Computed values

Crystal	Space group	System	Method	Result	experimental value
(1 0 0) PbSn4Se5 surface	I4/mmm	8.5 Å film	DFT (PBEsol)	electron affinity (EA) 3.9 eV	-
(0001) α-quartz SiO2 surface	-	5.5 Å film	HSE06@PBE	computed Eg^dir 5.519 eV	bulk SiO2 (P42/mnm): optical gap = 8.75 eV (single crystal, 290 K, optical absorption threshold)